Calculated properties

[DFT (r2SCAN)] MgRuO4 (P2/c): density = 4.89 g/cm³, energy above competing phases = 43 meV/atom, cohesive energy = 4.83 eV/atom
[DFT (r2SCAN)] 6H-perovskite Ba3CeRu2O9 (remark: the magnetic order is undecided): largest atomic moment = 0.78 μB, magnetisation = 0.00 T
[G₀W₀@r2SCAN] liberite (Li2BeSiO4): calculated least direct gap by G0W0 with spin-orbit coupling = 10.12 eV, calculated excess of the least direct gap over the band gap by G0W0 with spin-orbit coupling = 0.30 eV
[RPBE] MnFe6Ga6 (Immm), (010) surface (remark: on the Ga side of (010), next to Fe): barrier to splitting gaseous H2O in RPBE = 0.57 eV, barrier to splitting adsorbed H2O in RPBE = 0.71 eV, transition-state energy for splitting H2O in RPBE = 0.565 eV, energy of H2O's fragments side by side in RPBE = -0.91 eV
[DFT (r2SCAN)] In3 Y5 (P6_3/mcm): density = 5.56 g/cm³, energy above competing phases = 21 meV/atom, cohesive energy = 4.01 eV/atom, states at Fermi level = 1.19 per eV per atom
[DFT (PBEsol)] Ca4 Ga1 Sn3 (Pmm2): bulk modulus = 42 GPa
[DFT (r2SCAN)] Ag1 Ba1 In2 Sn1 (I4mm): formation energy = -0.50 eV/atom
[HSEsol] Be7 Ca1 Mg8 Te16 (I-4): formation energy = -0.77 eV/atom
[hybrid DFT (HSE06)] Ag2HgGeS4 (Pc): magnetic moment = 0.00 μB/atom
[DFT (r2SCAN)] Al1 B2 Bi1 O6 (001) surface (C2) (remark: with the H2O split): adsorption energy of H2O on a metal or metalloid ion = -1.23 eV
[DFT (r2SCAN)] Y3Ni6Zn5 (Immm), neutral Ni vacancy, Ni-rich: formation energy = 1.02 eV
[r2SCAN+rVV10] La4 P3 S1 (Cmmm): shear modulus = 48 GPa, Young's modulus = 121 GPa
[GW (G₀W₀@r2SCAN)] Rb1 S2 Y1 (R-3m), start: r²SCAN: calculated band gap = 4.06 eV [lab value: Rb1 S2 Y1 (R-3m): optical gap 4.04 eV (at room temperature, from photoluminescence excitation spectra, on an Eu-doped single crystal)]
[DFT (r2SCAN)] Bi1 In1 S2 (0001) surface (R-3m): ionization potential = 4.69 eV
[DFT (r2SCAN)] Mo1 N1 Zr1 (001) surface (P4/nmm): adsorption energy of whole H2 in r2SCAN = -0.17 eV
[Boltzmann equation in r2SCAN] FeSi4P4 (P1), temperature: 300: mean lattice thermal conductivity at 300 K by the Boltzmann equation in r2SCAN = 44.14 W/(m K), lattice thermal conductivity in its worst direction at 300 K by the Boltzmann equation in r2SCAN = 40.56 W/(m K), ratio of the best direction's lattice thermal conductivity to the worst's at 300 K by the Boltzmann equation in r2SCAN = 1.20, mean width of the phonons, as a share of their frequency, at 300 K by the Boltzmann equation in r2SCAN = 0.26 %, share of the lattice thermal conductivity that is tunnelling between modes at 300 K by the Boltzmann equation in r2SCAN = 0.20 %
[DFT (r2SCAN)] Ga20 O48 Sc11 V1 (F222): shear modulus = 85 GPa, Young's modulus = 219 GPa
[hybrid DFT (HSE06)] Ge1 O5 P1 V1 (P-1): formation energy = -2.22 eV/atom
[DFT (r2SCAN)] Fe1 Ga4 Tc3 (111) surface (P4/mmm): surface energy = 1.42 J/m2
[DFT (r2SCAN)] Mn1 Ni1 Rh1 Sn1 (F-43m): density = 9.49 g/cm³, energy above competing phases = 54 meV/atom, cohesive energy = 4.49 eV/atom, states at Fermi level = 0.84 per eV per atom
[G₀W₀@r2SCAN] In1 Mg2 N4 Sb1 (Pmn2_1), start: r²SCAN: least direct gap by G0W0 from r2SCAN = 2.55 eV, excess of the least direct gap over the band gap by G0W0 from r2SCAN = 0.00 eV
[r2SCAN+rVV10] Tb2 Te3 (Fddd): volume = 34.7 Å³/atom
[DFT (r2SCAN)] Pt7 Ti1 (Fm-3m): shear modulus = 78 GPa, Young's modulus = 212 GPa
[DFT (r2SCAN)] Co1 Fe1 Si2 (10-2) surface (P2_1): surface energy = 2.26 J/m2